First-principles data

With GGA-PBEsol, we obtain for layered hexagonal (held flat) Al0.75Sc0.25N with Mg on 2.08% of the cation sites and Si on 2.08% of the cation sites (stress-free, one quasi-random Al34Sc12SiMgN48 cell) (remark: not checked against measurements) a unit-cell dimension a of 3.404 Å and a c lattice parameter of 4.235 Å.
Calculations on OsSc$_{3}$C$_{4}$ [Immm] with r²SCAN (remark: the lattice has imaginary phonons at 295 K in one or more functionals) yield a length of lattice vector a of 3.3411 Å, a lattice parameter b of 4.4723 Å and a unit-cell parameter c of 12.3445 Å. Experimentally, it has a = 3.327, b = 4.479, c = 12.357 Å (293 K, diffraction, on the paper's own axes).
Calculations on Ca-Zr co-doped h-BN-like AlN (8.33% Ca, 8.33% Zr of cation sites), constrained to be planar (on a wurtzite-phase (0001) template at -3% epitaxial strain, single quasirandom Al$_{40}$Ca$_{4}$Zr$_{4}$N$_{48}$ supercell) with r2SCAN+rVV10 (remark: not checked against measurements) yield a unit-cell dimension a of 3.110 Å and a c lattice parameter of 5.053 Å.
With DFT-LDA, we obtain for layered hexagonal (held flat) Al0.75Sc0.25N with Mg on 2.08% of the cation sites and Zr on 2.08% of the cation sites (stress-free, one quasi-random Al34Sc12ZrMgN48 cell) (remark: not checked against measurements) a unit-cell dimension a of 3.387 Å and a c lattice parameter of 4.228 Å.
With DFT-LDA, we obtain for layered hexagonal (held flat) GaN with Li on 2.08% of the cation sites and Ti on 4.17% of the cation sites (stress-free, one quasi-random Ga45Ti2LiN48 cell) (remark: not checked against measurements) a unit-cell dimension a of 3.284 Å and a c lattice parameter of 4.647 Å.
Calculations on (Be, Si)-codoped AlN in the rocksalt structure (25% and 25% of cation sites, respectively) (cell and ions relaxed to zero stress, single Al$_{24}$Be$_{12}$Si$_{12}$N$_{48}$ SQS cell) with r2SCAN+rVV10 (remark: not checked against measurements) yield a unit-cell dimension a of 3.962 Å.
With DFT-LDA, we obtain for Ca-Hf co-doped h-BN-like Al$_{0.67}$Sc$_{0.33}$N (8.33% Ca, 8.33% Hf of cation sites), constrained to be planar (cell and ions relaxed to zero stress, single Al$_{24}$Sc$_{16}$Hf$_{4}$Ca$_{4}$N$_{48}$ SQS cell) (remark: not checked against measurements) a unit-cell dimension a of 3.496 Å and a c lattice parameter of 4.343 Å.
Calculations on layered hexagonal (held flat) AlN with Zn on 8.33% of the cation sites and Zr on 8.33% of the cation sites (clamped to the wurtzite phase's (0001) plane at +2% biaxial strain, one quasi-random Al40Zn4Zr4N48 cell) with r²SCAN (remark: not checked against measurements) yield a unit-cell dimension a of 3.232 Å and a c lattice parameter of 4.445 Å.